DFT results

crystal	symmetry	case	functional	remark	result	observed
Ga₄HgP₄Te	R3m, no. 160	-	vdW-DF-cx	-	density of states N(E) averaged over approximately EF ± 0.2 eV 0.077 states/eV per atom	-
AlCd₂AuS₄	I4̄2m, no. 121	-	r²SCAN+rVV10+SOC	-	harmonic mean of the directional hole effective masses 0.870 m_0	-
Hf4AlC2As	P-6m2	-	r²SCAN	-	formation energy from the elements -0.95 eV/atom	-
Cu3GeN	Pm-3m	-	PET-MAD-S 1.6 (machine-learned potential)	-	volume 12.1 A^3/atom	-
Ba₂N₂Cl	C2/c, no. 15	-	LDA	-	density of states N(E) averaged over approximately EF ± 0.2 eV 0.460 states/eV per atom	-
KRbH₂Cl₄	I422, no. 97	-	PET-OMat-S+D3(BJ) (machine-learned potential)	-	Hill-averaged shear modulus GH 7.27 GPa; polycrystalline Young's modulus (Hill) 18.86 GPa; Γ-point frequency of the computational cell's topmost phonon branch 919.7 cm^-1; mixing energy relative to KHCl₂ and RbHCl₂ in the I4/mcm structure 3.765 meV atom⁻¹; Poisson's ratio (Hill) 0.298; polycrystalline longitudinal elastic wave velocity vl 3.353 km s⁻¹	-
Zr₂SeS	Imma, no. 74	-	GFN1-xTB (tight binding)	doubtful: it relaxed to a cell whose proportions differ from the given one's by over 8%	density of states N(E) averaged over approximately EF ± 0.2 eV 4.448 states/eV per atom	-
ZnCdS₂	P4̄m2, no. 115	pressure: 1 GPa	PBEsol on HSE06 bands with spin–orbit coupling	-	mean mobility of electrons over crystal directions at 300 K 421.1 cm²/Vs; electron mobility in the ab plane at 300 K 421.3 cm²/Vs; μn (∥ c, T = 300 K) 420.7 cm²/Vs; hole mobility μh at 300 K (averaged over directions) 46.33 cm²/Vs; hole mobility in the ab plane at 300 K 47.57 cm²/Vs; hole drift mobility μp (∥ c, T = 300 K) 43.85 cm²/Vs	-
2H-CuScO₂	P6₃/mmc, no. 194	-	PBEsol+U	-	volume 12.7 A^3/atom	volume = 12.79 Å³/atom (300 K, diffraction)
LiBa2AgP2	P-6m2	on the lattice of LiBa2AgAs2	revM06	-	theoretical minimum direct band gap 2.566 eV	-
Hg₃CdSe₂Te₂	Cmm2, no. 35	-	HSE06	-	volume 32.2 A^3/atom	-
Cs2KRbAu4Se4	Imm2	+1% uniaxial strain along [100]	r²SCAN	-	longest Se–neighbour distance in the first coordination sphere 2.441 Å; average lateral strain -0.034 %	-
CrSe2	Pa-3	-	HSE06	-	theoretical bandgap energy 0.00 eV	CrSe2 (1H (trigonal prismatic) monolayer, P63/mmc): band gap = 0.75 eV (monolayer, film, nanostructure, scanning tunneling spectroscopy)
RhV₅Si₂	P4̄m2, no. 115	at the lattice parameters of V₅RhGa₂	LDA	-	theoretical bandgap energy 0.00 eV	-
rock-salt hafnium(IV) carbide	Fm3̄m, no. 225	(111) in-plane biaxial strain of +2%	HISS+SOC	without LO-TO splitting	highest Γ-point phonon frequency 390 cm^-1	-
SnZnTi₆	Pm3̄, no. 200	-	HSEsol	-	theoretical bandgap energy 0.00 eV	-